DFT results

Ca1 Cu4 Zn2 in I4/mmm, on the lattice of CaAg4Zn2 | r²SCAN | mean density of states in a window of roughly ±0.2 eV centred on E$_F$: 0.330 states/eV per atom
Ga2SeTe2 in Cc, -1% biaxial strain in the (010) plane | r²SCAN | cell parameter a: 12.33 Å | cell parameter along the b axis: 7.143 Å | unit-cell parameter c: 7.892 Å | volumetric mass density: 5.264 g/cm^3 | average distance from each atom to its closest neighbor: 2.470 Å | distance from gallium to the closest atom in its first coordination shell: 2.353 Å
Ga1 Ir2 Zn1 in P4/mmm | r²SCAN | lowest zone-centre optic mode frequency (negative when imaginary): 97.57 cm⁻¹
Rh2 Ru1 in Immm | r2SCAN-L | mean density of states in a window of roughly ±0.2 eV centred on E$_F$: 0.985 states/eV per atom | avg. Fermi velocity v$_F$: 4.730 10⁵ m/s
Au1 Ir2 Mg6 in P-3m1 | r²SCAN | phonon resistivity ρ$_{ph}$ perpendicular to c at T = 300 K: 16.09 micro-ohm cm | phonon-limited resistivity along the c axis at 300 K: 23.66 micro-ohm cm | dimensionless electron–phonon coupling λ$_{el}$-ph: 0.496 | electronic MFP λ$_e$ (T = 300 K): 11.51 nm
rhombohedral yttrium oxide chloride | LDA | calculated smallest valence-to-conduction band gap at the same k-point: 4.612 eV
MgScAlO4 in R3m | GGA-PBEsol | calculated band-gap energy: 4.27 eV
O5 S1 Sc2 Sr3 in P4/mmm | M08-HX | calculated smallest valence-to-conduction band gap at the same k-point: 6.912 eV
Mg1 S2 Se2 Zn3 in R3m, +1% uniaxial strain along [0001] | r²SCAN | total energy per atom referenced to zero strain: 0.720 meV atom⁻¹ | axial stress under uniaxial loading (tensile positive): 1.057 GPa
Fe1 Nb1 Ti2 V2 in C2/m, -3% biaxial strain in the (100) plane | GGA-PBEsol | lowest zone-centre optic mode frequency (negative when imaginary): 126.9 cm⁻¹
K3 Lu3 S2 Se4 in C2/m | HSE | enthalpy of formation: -1.93 eV per atom
cubic ZrO2 in Fm-3m | PBE0 | calculated band-gap energy: 5.72 eV; vs expt.: band gap = 5.8 eV (cubic fluorite, indirect)
Heusler TiCo$_2$Al in Fm-3m | WC | mean density of states in a window of roughly ±0.2 eV centred on E$_F$: 0.465 states/eV per atom | avg. Fermi velocity v$_F$: 3.123 10⁵ m/s | degree of spin polarisation around E$_F$: 63.67 % | maximum atom-resolved spin moment: 0.566 μ_B; vs expt.: ordered moment = 0.35 μB (for Co)
Na2CdSnSeS3 in P1 | r²SCAN | avg. distance from Se to its 4 NNs: 2.744 Å
Nb1 Pd1 Pt1 Rh1 in I-4m2, on the lattice of NbRhPtCu | GGA-PBEsol | phonon resistivity ρ$_{ph}$ perpendicular to c at T = 300 K: 17.70 micro-ohm cm | phonon-limited resistivity along the c axis at 300 K: 12.82 micro-ohm cm | dimensionless electron–phonon coupling λ$_{el}$-ph: 0.270 | electronic MFP λ$_e$ (T = 300 K): 8.817 nm
Ba1 Cl4 Fr2 in I4/mmm | HSE | enthalpy of formation: -2.30 eV per atom
Au1 Cs1 Te1 in Cmcm | PBEsol+D3(BJ) (remark: without LO-TO splitting) | highest optical phonon frequency at Γ: 202 cm⁻¹
P1 Pb1 Sr1 in P4/nmm, at 1.5 GPa | N12 | V/N: 28.3 Å³ per atom
Au2 Ba1 Mg1 Zn1 in F222 | HSE | calculated band-gap energy: 0.00 eV
YSi2 in P6/mmm, +1.6% uniaxial strain along [0001] | LDA | calculated band-gap energy: 0.00 eV; vs expt.: unstrained YSi2 (phase not stated): band gap = 0 eV (metallic, no gap)
Ni3 Ta1 in Fmmm | r²SCAN | mean density of states in a window of roughly ±0.4 eV centred on E$_F$: 0.423 states/eV per atom
B2 Fe1 Ir1 Sr1 in I-4m2 | r²SCAN | enthalpy of formation: -0.36 eV per atom
Au1 Hf1 Mg1 Zn1 in F-43m | MS-PBEl | calculated band-gap energy: 0.00 eV
HfCl$_2$ (hafnium(II) chloride) in R3m | BEEF-vdW | V/N: 22.1 Å³ per atom